First-principles data

[HSEsol] ordered Ga₀.₂₅Al₀.₇₅N (P4̄3m): calculated widest gap near the Fermi level = 4.562 eV, calculated gap between filled and empty levels = 4.562 eV [observed: Ga0.25Al0.75N (alloy, wurtzite, P63mc): band gap = 5.25 eV (film, 300 K, deep-UV photoluminescence)]
[HSE06@PBE] In2GaAlN4 (I-4): calculated widest gap near the Fermi level = 1.870 eV, calculated gap between filled and empty levels = 1.870 eV
[DFT (LDA)] zinc-blende cadmium telluride, Sb_{Te}, 1 of 16 replaced: calculated widest gap near the Fermi level = 0.629 eV, calculated gap between filled and empty levels = 0.000 eV [observed: undoped CdTe (zincblende, F-43m): band gap = 1.4 eV]
[PBE0] W4Se5Te3 (Pm), neutral W-on-Te antisite (site 2 of 3), 24-atom cell (remark: doubtful): calculated widest gap near the Fermi level = 0.819 eV
[r2SCAN+rVV10] ordered Ga₀.₅Al₀.₅As (Cm): calculated widest gap near the Fermi level = 1.683 eV, calculated gap between filled and empty levels = 1.683 eV
[DFT-HSE06] Ba₄Zr₃SnO₁₂ (P4/mmm), neutral V_{Zr} (site 1 of 2), 40-atom simulation cell: calculated widest gap near the Fermi level = 2.299 eV, calculated gap between filled and empty levels = 0.000 eV, net spin moment of the cell = 4 μB, largest spin moment on one atom = 0.636 μB
[PBEsol0] ordered W₀.₅Mo₀.₅Te₂ (P6̄m2): calculated widest gap near the Fermi level = 1.864 eV, calculated gap between filled and empty levels = 1.864 eV
[DFT-PBE] cassiterite (tin dioxide), neutral Fᵢ, 24-atom simulation cell: calculated widest gap near the Fermi level = 0.615 eV, calculated gap between filled and empty levels = 0.615 eV [observed: undoped SnO2 (P42/mnm): band gap = 3.3 eV (powder, diffuse-reflectance absorption edge)]